First-principles data

formula; space group; case; experimental value; theory; remark; result
Ag2Pt3; #166; -; -; r2SCAN; -; bulk modulus K 189 GPa
Ge3Nd2Pt; #25; -; -; r2SCAN; -; bulk modulus K 94 GPa
FeGaMn4; #12; -; -; r2SCAN; -; "modulus of rigidity 70 GPa; Young modulus 170 GPa"
C2ScZr(10-14) surface; #166; -; -; r2SCAN; -; r2SCAN-calculated energy of nondissociative adsorption of H2O -0.70 eV
Ag2CdGeS4; Pna21; -; band gap 2.32 eV (UV/vis/NIR diffuse reflectance); DD-r2SCANH with spin-orbit coupling; -; theoretical band-gap energy 2.32 eV
GeOSr3; #62; -; -; r2SCAN, of the electrons alone, at long wavelengths; -; "index of refraction 3.351; linear birefringence 0.014"
Al2SnTe; #122; -; -; HSE06+D3; -; "theoretical direct band gap 1.67 eV; theoretical E_g (with SOC) 1.41 eV; D_calc 4.30 g cm⁻³; formation energy with respect to competing phases 109 meV/atom"
ZrAl3-type MnPd3; -; -; volume 14.83 Å³/atom (diffraction); r2SCAN; -; V/N 14.9 A^3/atom
BiIn2Te; #166; -; -; r2SCAN+rVV10; -; "elongation of the Wulff polyhedron 1; flatness of the Wulff polyhedron 1.01; mean specific surface energy of the Wulff polyhedron 0.41 J/m2; formation energy of a 5 nm nanoparticle -0.086 eV/atom"
LaOSb; #12; -; -; r2SCAN; -; "D_calc 6.43 g cm⁻³; formation energy with respect to competing phases 7 meV/atom; cohesive energy (E_coh) 5.57 eV/atom; D(E_F) 0.02 per eV per atom"
GaLiMg6O8; #123; -; -; r2SCAN; -; V/N 9.2 A^3/atom
Pd5Cd2Tl; I4/mmm; interstitial Co; -; r2SCAN; with the framework broken; binding energy (BE) of one additional Co atom -3.07 eV
Sc4SnN3; P63/mmc; -; -; r2SCAN; -; "D_calc 5.02 g cm⁻³; formation energy with respect to competing phases 4 meV/atom; cohesive energy (E_coh) 6.02 eV/atom; D(E_F) 0.17 per eV per atom"
Gd2SiO5; P21/c; -; -; PBEsol, at the ground state's structure; -; estimated energy separation from the Ce³⁺ 5d state to the conduction band minimum 0.65 eV
Ag2BeSnTe4; #82; -; -; r2SCAN; -; ΔE_f -0.24 eV/atom
η-carbide Al2CNiTi3; -; interstitial helium; -; r2SCAN; in a cell of 28 atoms; "binding energy (BE) of one additional He atom -2.28 eV; partial atomic volume of a single added He atom 2.1 Å3"